Calculated properties

We ran DFT-r2SCAN on intermetallic MnCu₃ (Pm3̄m) and found that its interband part of Im ε(ω) at a photon energy of 0.5 eV is 75, its interband part of Im ε(ω) at a photon energy of 0.75 eV is 39, its interband part of Im ε(ω) at a photon energy of 1 eV is 22, its interband part of Im ε(ω) at a photon energy of 1.25 eV is 16, its interband part of Im ε(ω) at a photon energy of 1.5 eV is 13 and its interband part of Im ε(ω) at a photon energy of 2 eV is 13.

When caustic potash (P2₁/c) is calculated with DFT-r2SCAN, the V/N is 14 Å³ per atom. Experimentally, KOH (P21/c) has a volume of 14.04 Å³/atom (diffraction).

We ran r2SCAN+rVV10 on KRhP (potassium rhodium phosphide) (P4/nmm) and found that its V/N is 27 Å³ per atom.

We ran r2SCAN+rVV10 on SrPdNpSe₃ (strontium palladium neptunium selenide) (P2₁/m) and found that its Fermi-level DOS including spin-orbit effects is 0.14 per eV per atom.

We ran DFT-r2SCAN on K₄TiO₄ (potassium titanium oxide) (P1̄) and found that its electron effective mass mn* (density of states) is 0.63 m₀, its effective DOS Nc (T = 300 K) is 1.2e+19 per cm³, its energy of the next conduction band above the lowest one is 0.87 eV, its mh* is 12 m₀, its hole density-of-states effective mass is 9.6 m₀ and its effective density of states at the valence band edge at room temperature is 7.4e+20 per cm³.

We ran r2SCAN+rVV10 on Hg₃Te₂Se (Imm2) and found that its intensity reflection coefficient at 450 nm is 32 %, its intensity reflection coefficient at 550 nm is 38 %, its intensity reflection coefficient at 633 nm is 40 % and its intensity reflection coefficient at 650 nm is 39 %.

We ran r2SCAN+rVV10 on Hf4Fe2Bi5 (P2/m) and found that its formation enthalpy is -0.1 eV atom⁻¹.

We ran DFT-r2SCAN on CrFeRuSi (chromium iron ruthenium silicide) (F4̄3m) and found that its electron effective mass mn* (density of states) is 10 m₀, its effective DOS Nc (T = 300 K) is 8.4e+20 per cm³, its energy separation to the next conduction band of the same spin is 0.09 eV, its mh* is 0.63 m₀, its hole density-of-states effective mass is 0.78 m₀ and its effective density of states at the valence band edge at room temperature is 1.7e+19 per cm³.

When Sr₂YZrO₆ (strontium yttrium zirconium oxide) (P2₁/c) is calculated with DFT-r2SCAN, the spontaneous magnetization is 0.079 T and the electron spin polarisation at εF is -100 %.

When Rb₂TlNpO₆ (rubidium thallium neptunium oxide) (I4/mmm) is calculated with r2SCAN shifted to the HSE06 gap+SOC, the refractive index extrapolated to infinite wavelength is 2.06, the ε∞ is 4.23, the refractive index at 589 nm is 2.14, the birefringence Δn at long wavelengths is 0.059, the birefringence value (Δn) at λ = 589 nm is 0.084 and the lowest photon energy with direct absorption coefficient α_dir ≥ 1 μm⁻¹ is 3.16 eV.

When CaSr₃N₂I₂ (Cm) is calculated with r2SCAN+rVV10, the formation enthalpy is -1.4 eV atom⁻¹.

When the 121Sb nuclear gamma resonance (NGR) spectrum of Y₄C₂BiSb (P6̄m2) is calculated with DFT-r2SCAN, the Sb IS vs. InSb is -0.28 mm/s, the quadrupole coupling eQV_zz at the Sb site is 13.67 mm/s, the EFG Vzz (Sb) is -31.2 ×10²¹ V/m² and the EFG asymmetry (Sb) is 0.00.